compound	symmetry	case	measured	theory	remark	result
YSc2GaC	P4/mmm	lattice parameters set to YSc2AlC values	-	GGA-PBEsol	-	elastic constant C33 211.9 GPa; elastic constant C44 65.22 GPa; Poisson's ratio (Voigt–Reuss–Hill average) 0.172; isotropic aggregate V_P 6.570 km/s; S-wave velocity of the polycrystalline material 4.137 km/s; Θ_D (elastic) 504.2 K
Fe7Pb	I4/mmm	-	-	HISS	-	net magnetic moment μ 2.61 μB/atom
Sr3Al3Ge2TaO14	P321	-	-	HSE06 hybrid DFT	-	electron effective mass 0.46 m0
MgRh4Al3	Cmmm	+1.5% biaxial strain in the (001) plane	-	PET-OMAD-S (machine-learned potential)	-	strain energy 5.844 meV atom⁻¹; direction-averaged in-plane stress σ_ip (positive for tension) 4.593 GPa
TaNbCo4	P-3m1	-	-	HSE06 hybrid DFT	-	net magnetic moment μ 1.59 μB/atom
GaAl5P4As2	Cm	+2% biaxial strain in the (001) plane	-	r2SCAN meta-GGA	-	electron effective mass 0.27 m0
CdZnSSe	R3m	+2.25% shear deformation between [1-100] and [0001]	Cd0.5Zn0.5S0.5Se0.5 (wurtzite, P63mc): band gap 2.43 eV (film, 300 K, optical transmission)	GGA-PBEsol	-	calculated E_gap 0.70 eV
Cu3AsS3Se	Amm2	-	-	vdW-DF2	doubtful: it includes the strain energy of another functional's geometry	heat of formation -0.20 eV atom⁻¹
Ni4Cu5	I4/mmm	-	-	r2SCAN meta-GGA	-	D(E) averaged from about 0.2 eV below to about 0.2 eV above E_F 0.767 states/eV per atom; spin polarisation near the Fermi level -54.55 %; G_H 71.35 GPa; polycrystalline Young's modulus (Hill) 189.5 GPa; elastic constant C11 314.9 GPa; elastic constant C12 84.10 GPa
Ti2Ru6C	Fm-3m	-	-	LAK	doubtful: it includes the strain energy of another functional's geometry	heat of formation -0.31 eV atom⁻¹
SrMg2Ni	Cmcm	-	-	BEEF-vdW	doubtful: the k-mesh, or the interpolation on it, may be too coarse	D(E) averaged from about 0.2 eV below to about 0.2 eV above E_F 0.703 states/eV per atom
Mo4IrPt2Ni	Amm2	-	-	DFT-LDA	doubtful: it includes the strain energy of another functional's geometry	heat of formation -0.12 eV atom⁻¹
cubic perovskite barium bismuth oxide	-	-	BaBiO3 (orthorhombic): density 7.88 g/cm³	GGA-PBEsol	-	calculated density 7.917 g/cc; mean nearest-neighbour (NN) spacing 2.359 Å; length of lattice vector a 4.357 Å; closest interatomic contact involving bismuth 2.178 Å
V7Cu	Im-3m	-	-	HSE06 hybrid DFT	-	volume per atom 12.8 A^3/atom
Ta8Ru	I4/mmm	+3% biaxial strain parallel to (100)	-	r2SCAN meta-GGA	-	volume per atom 18.0 A^3/atom
Ge2SeTe	Pmn2_1	biaxially strained by +2.4% in the (010) plane, cell otherwise fixed	-	DFT-LDA	-	electron effective mass 0.25 m0
LuCoAl2	Cmcm	-	-	r2SCAN meta-GGA	-	Θ_D (elastic) 369.1 K
Ti2TaNbCo4Al4	Cm	-1.5% biaxial strain in the (001) plane	-	r2SCAN meta-GGA	-	length of lattice vector a 5.770 Å; unit-cell parameter b 8.380 Å; unit-cell edge length c 6.894 Å; calculated density 7.266 g/cc; mean nearest-neighbour (NN) spacing 2.477 Å; minimum first-shell coordination distance d_min of Ta 2.636 Å
ferroelectric lithium metatantalate	-	+1% [1-100] uniaxial strain	unstrained LiTaO3 (R3c): smallest direct gap 4.9 eV (298 K)	HSE06 hybrid DFT	-	calculated minimum direct band gap 5.304 eV; m_h* (harmonic average over directions) 2.256 m0; strain energy 0.563 meV atom⁻¹; uniaxial stress σ (positive in tension) 2.125 GPa
C22H8NiO6S12	P2_1/c	-	-	rVV10	-	lowest optical-branch frequency at the BZ center (negative for an imaginary mode) 10.93 cm⁻¹
Te2PtS6	C2/m	+0.75% uniaxial strain along [010]	-	optPBE-vdW	-	volume per atom 24.7 A^3/atom
ZrMoWO8	Cm	under 3 GPa	-	evGW@r2SCAN	-	calculated E_gap 5.46 eV
MgLuAg2	P4/mmm	-	-	PET-OMat-S (machine-learned potential)	-	lowest optical-branch frequency at the BZ center (negative for an imaginary mode) 83.74 cm⁻¹
Sr2Co3O5	Immm	-	-	GGA-PBEsol	-	D(E) averaged from about 0.2 eV below to about 0.2 eV above E_F 0.888 states/eV per atom; spin polarisation near the Fermi level -70.36 %; largest on-site spin moment 2.215 μB
RuVO3	R-3	-	-	r2SCAN meta-GGA	-	D(E) averaged from about 0.2 eV below to about 0.2 eV above E_F 0.611 states/eV per atom; spin polarisation near the Fermi level 99.87 %; largest on-site spin moment 1.527 μB
IrCo5Pt2	Amm2	-	-	GGA-PBEsol	-	heat of formation -0.03 eV atom⁻¹
NbNiNO	P4/nmm	-	-	DFT-LDA	-	volume per atom 9.0 A^3/atom
Mn4C3O	R-3m	-	-	HSE06 hybrid DFT	-	volume per atom 9.5 A^3/atom
CaLaAuSSe2	Cmcm	at 2 GPa	-	GGA-PBEsol	-	volume per atom 23.1 A^3/atom
caesium manganese bromide	P6_3/mmc	-	-	GGA-PBEsol	not the ground state; doubtful	m_h* (harmonic average over directions) 1.091 m0
AlGeTaO6	P42nm	+2% uniaxial strain along [001]	-	PET-OMat-S+D3(BJ) (machine-learned potential)	-	strain energy 4.731 meV atom⁻¹; uniaxial stress σ (positive in tension) 7.316 GPa
calcium dibromide	Pnma	-	-	DFT-LDA	doubtful: it relaxed to a cell whose proportions differ from the given one's by over 8%	G_H 8.58 GPa; polycrystalline Young's modulus (Hill) 23.08 GPa; Poisson's ratio (Voigt–Reuss–Hill average) 0.345; isotropic aggregate V_P 3.115 km/s; S-wave velocity of the polycrystalline material 1.516 km/s; Θ_D (elastic) 163.9 K